Calculated properties

* Zr3V3Ga8 (space group Immm): r2SCAN (remark: the magnetic order is undecided) maximum atomic magnetic moment μ_max 1.32 μ_B, μ_0M_s 0.00 T, magnitude of the spin polarization at the Fermi level 0.0 %
* ClLuO3Zr (space group P4/nmm): HSE06 calculated energy band gap 5.28 eV
* In4Te3 (space group R-3m): the learned potential PET-MAD, at its own relaxed structure and not DFT's mean atomic volume of the MLFF-optimized structure 36.26 A^3/atom, MLFF-predicted E_form after MLFF relaxation -0.344 eV per atom, formation energy with respect to competing phases, with relaxations and energies from the same ML interatomic potential 78 meV atom⁻¹; vs lab value: In4Te3 (Pnnm): volume 31.62 Å³/atom (diffraction), formation enthalpy -235.5 kJ/mol, or -0.3487 eV/atom (powder, 298.15 K, bomb calorimetry of the reaction with Te to InTe)
* K2S3Ti (space group Cmcm): HSE06 calculated minimum vertical gap between the valence and conduction bands 2.05 eV
* Br3Y (space group P6_3/m): r²SCAN+rVV10 density ρ 4.52 g/cc, energy relative to competing phases 33 meV atom⁻¹, E_coh per atom 4.30 eV per atom; vs lab value: Br3Y (FeCl3 type, R-3): density 3.95 g/cm³; Br3Y (R-3): cohesive energy 4.12 eV per atom (heats of formation)
* Cs2I5NORu (space group Pnma): r²SCAN+rVV10 pressure coefficient of the mean refractive index 100.33 10⁻³ per GPa, stress-optical constant C_max 44.4 per TPa, maximum acousto-optic figure of merit M2 for longitudinal waves 262.71 10⁻¹⁵ s³/kg, highest value of the Brillouin figure n⁷p²/(ρv) 1409.6 10⁻⁹ m² s/kg
* In3Al3Si5O16 (space group P21): r2SCAN density ρ 3.23 g/cc, E_coh per atom 5.94 eV per atom
* O9Y2Zr3 (space group P1): r2SCAN calculated energy band gap 4.61 eV